[r²SCAN+rVV10] Ge2AsTe2 (R-3m, no. 166): volume = 26 Å³/atom
[r²SCAN+U] Cr3V3O10 (P-1, no. 2): volume = 10 Å³/atom
[r²SCAN+rVV10] Tl2AuNbO4 (C2/m, no. 12): density = 7.03 g/cm³, energy above competing phases = 194 meV/atom, cohesive energy = 4.82 eV/atom
[r²SCAN+rVV10] NaTlS (R-3m): density = 5.32 g/cm³, cohesive energy = 3.00 eV/atom
[HSE06+D3] β-lead monoxide (Pbcm, no. 57): calculated least direct gap = 3.20 eV, density = 10.03 g/cm³, energy above competing phases = 10 meV/atom; vs experiment: density = 9.6 g/cm³ (β, orthorhombic (massicot)); PbO (P4/nmm): smallest direct gap = 2.84 eV (300 K, optical absorption)
[r2SCAN] Mg5Ag (R-3m, no. 166): energy of formation = 0.0 eV/atom
[r2SCAN] Cs2Pb2Te3 (I2_13, no. 199): energy of formation = -0.8 eV/atom
[r2SCAN] CsNi3O6 (R-3, no. 148): density = 4.63 g/cm³, cohesive energy = 4.35 eV/atom
[r²SCAN+rVV10] Eu2TeCl2 (P-3m1, no. 164): net moment = 2.8 μB/atom
[r2SCAN] WCr2Si6 (I4/mmm, no. 139): bulk modulus = 219 GPa
[r²SCAN+rVV10] RbKGe2Cl6 (Pc, no. 7): net moment = 0.0 μB/atom
[r²SCAN+rVV10] Ag3CuF6 (P2_1/c, no. 14): largest atomic moment = 0.91 μB, magnetisation = 0.18 T, size of the spin polarisation at Fermi level = 80 %, lead of parallel spins over the best other order = 8 meV per magnetic atom